First-principles data

GeFe2O4 (space group I-42m) was studied in AM05 (remark: not the ground state; doubtful: it relaxed to a cell whose proportions differ from the given one's by over 8%), where its volume equals 12.5 Å³/atom. Experimentally, GeFe2O4 (Fd-3m) has a volume of 10.63 Å³/atom (diffraction).
Au2GaAlS4 (gold gallium aluminum sulfide) (space group No. 82) (P = 6 GPa) was studied in PET-MAD-S 1.6+D3(BJ) (machine-learned potential), where its volume equals 19.3 Å³/atom.
Er3Fe7C2 (erbium iron carbide) (space group No. 194) was studied in GGA-PBE, where its volume equals 13.1 Å³/atom.
Within GGA-PBEsol, TiSiC2 (space group P3m1) (P3m1 order with 12% unlike pairs) is found to have a volume of 11.6 Å³/atom.